* ordered PbS$_{0.375}$Se$_{0.375}$Te$_{0.25}$ in Pm: revTPSS (remark: doubtful: it includes the strain energy of another functional's geometry) energy of formation -0.5 eV per atom
* SnW$_3$S$_8$ in Imm2: rev-vdW-DF2 energy of formation -0.7 eV per atom
* ordered Cd$_{0.75}$Hg$_{0.25}$S$_{0.75}$Se$_{0.25}$ in P3m1: SevenNet-0 (machine-learned potential) energy of formation -0.5 eV per atom
* Sn$_4$Ni$_3$Ru in R3: DFT (r2SCAN) (remark: doubtful: it includes the strain energy of another functional's geometry) energy of formation 0.0 eV per atom
* HfGeO$_4$ in I4$_1$/a: RPBE (remark: doubtful: it includes the strain energy of another functional's geometry) energy of formation -2.4 eV per atom
* ordered CsPbCl$_{1.5}$Br$_{1.5}$ in P$\bar{4}$m2: PET-OMAD-S (machine-learned potential) energy of formation -1.5 eV per atom
* fluorite TiO2 in Fm-3m: DFT (PBE) energy of formation -2.8 eV per atom [experimental value: TiO2 (rutile, P42/mnm): formation enthalpy -225 kcal/mol (298 K)]
* ordered Cd$_{0.5}$Zn$_{0.5}$Sn$_2$O$_5$ in Amm2: revTPSS (remark: doubtful: it includes the strain energy of another functional's geometry) energy of formation -1.5 eV per atom
* RuO2 in Fm-3m: DFT (PBEsol) energy of formation -0.9 eV per atom [experimental value: RuO2 (P42/mnm): formation enthalpy -305.1 kJ/mol (298 K, Kubaschewski thermochemical tables)]
* NaCaLaI6 in P312: AM05 energy of formation -1.8 eV per atom
* AlGa$_3$In$_2$Sb$_6$ in P3m1: AM05 (remark: doubtful: it includes the strain energy of another functional's geometry) energy of formation -0.1 eV per atom
* AlIrTi in P3m1: revTPSS (remark: doubtful: it includes the strain energy of another functional's geometry) energy of formation -0.4 eV per atom